{"compound": "AgAu2Pt", "space_group": "F-43m", "method": "r²SCAN", "atomic volume [Å³ per atom]": 17.0}
{"compound": "niobium (Nb)", "space_group": "Im-3m", "method": "LDA", "atomic volume [Å³ per atom]": 17.1, "experimental value": "volume = 17.98 Å³/atom (diffraction)"}